At the rVV10 level, PbBi₂O₄ (R3̄m, no. 166) (remark: without LO-TO splitting) shows a highest-frequency Γ mode without LO–TO splitting of 599 cm-1.

At the MACE-MPA-0 (machine-learned potential) level, Ni₃ZnAl₂ (P4/mmm, no. 123) shows an elastic tensor component C44 of 110.2 GPa and a Poisson's ratio (Voigt–Reuss–Hill average) of 0.337.

At the PET-OMAD-S (machine-learned potential) level, LiVPd₂ (P4/mmm, no. 123) shows a softest optical mode frequency at q = 0 (negative if unstable) of 112.5 cm-1.

According to PBEsol, Rb₂SF₄Br₂ (I4/mmm, no. 139) (on the lattice of Rb2SeF4Br2) has a softest optical mode frequency at q = 0 (negative if unstable) of 36.23 cm-1, a direction-averaged optical dielectric constant of 3.397 and a directionally averaged long-wavelength refractive index of 1.843.

At the PET-OMat-S (machine-learned potential) level, Hf2Zr2CN3 (Pmm2) shows an isotropic shear modulus μ (Hill approximation) of 146.8 GPa, a polycrystalline Young's modulus (Hill) of 365.4 GPa, a Poisson's ratio (Voigt–Reuss–Hill average) of 0.245, an isotropic aggregate V_P of 6.540 km s⁻¹, a v_t (polycrystal) of 3.801 km s⁻¹ and an elastic Debye temperature θ_D of 546.5 K.

According to PBE0, ordered Hg₀.₄Zn₀.₆S (R3m, no. 160) has a calculated smallest valence-to-conduction band gap at the same k-point of 2.240 eV, an isotropic shear modulus μ (Hill approximation) of 25.56 GPa, a polycrystalline Young's modulus (Hill) of 68.10 GPa, an elastic tensor component C11 of 98.32 GPa, an elastic tensor component C12 of 50.56 GPa and an elastic tensor component C13 of 45.73 GPa.

According to SG4, SrBiAsO₆ (P312, no. 149) has a highest zone-center phonon frequency of the computed cell of 642.5 cm-1 and a mixing energy relative to SrBi₂O₆ and SrAs₂O₆ in the P3̄1m structure of 24.17 meV atom⁻¹.

According to WC, RbBrF₆ (R3̄m, no. 166) (remark: without LO-TO splitting) has a highest-frequency Γ mode without LO–TO splitting of 536 cm-1. Experiment gives RbBrF6 (R-3) a highest zone-centre phonon of 564 cm⁻¹ (powder, Raman spectroscopy at room temperature).